First-principles data

formula & symmetry & system & theory & theoretical band gap [eV] & expt. \\
\hline
CaIrB (100) & No. 12 & d_slab = 10.4 Å & hybrid DFT (HSE06) & 0.00 & - \\
Sb2SSe2 & No. 160 & two-dimensional crystal, layer count 3 & HSE03 & 0.26 & Sb2SSe2 (alloy, Pnma): band gap 1.25 eV (nanostructure, optical absorption) \\
SrAl2H2 (11-20) & No. 164 & d_slab = 13.5 Å & hybrid DFT (HSE06) & 0.00 & - \\
BaAuO2 (110) & No. 12 & d_slab = 8.8 Å & DFT (r2SCAN) & 0.00 & - \\
Ta3Ru2Al & P4/mmm & - & HSE12s+SOC & 0.00 & - \\
Ni5Si & No. 189 & - & hybrid DFT (HSE06) & 0.00 & - \\
Au5Ag6Ga & - & film, in (001) orientation,, ~12 Å thick ({110} of the parent tetragonal lattice), outermost Ag replaced by Li & hybrid DFT (HSE06) & 0.00 & - \\
La2Sc2BiSb & No. 107 & - & hybrid DFT (HSE06) & 0.00 & - \\
Nb3ReSe8 & Cm & sheet, 1 layer & HSEsol & 0.51 & - \\
Cs2CuNiAs2 & No. 1 & - & hybrid DFT (HSE06) & 0.00 & - \\
ordered CdSnS1.5Te0.5 & No. 99 & - & BEEF-vdW & 0.00 & - \\
Sc5Co4Sn & P4/mmm & - & HSE12s & 0.00 & - \\
Pt7Ag5 (001) & No. 12 & d_slab = 20.6 Å & hybrid DFT (HSE06) & 0.00 & - \\
Pd2Au2Al (101) & No. 139 & d_slab = 8.6 Å & HISS & 0.00 & - \\
MgIn2As2 (10-10) & No. 194 & d_slab = 10.5 Å & hybrid DFT (HSE06) & 0.00 & - \\
KLiZnTe2 & C2/m & (100) surface, 12.0 Å film & HSE12 & 2.64 & - \\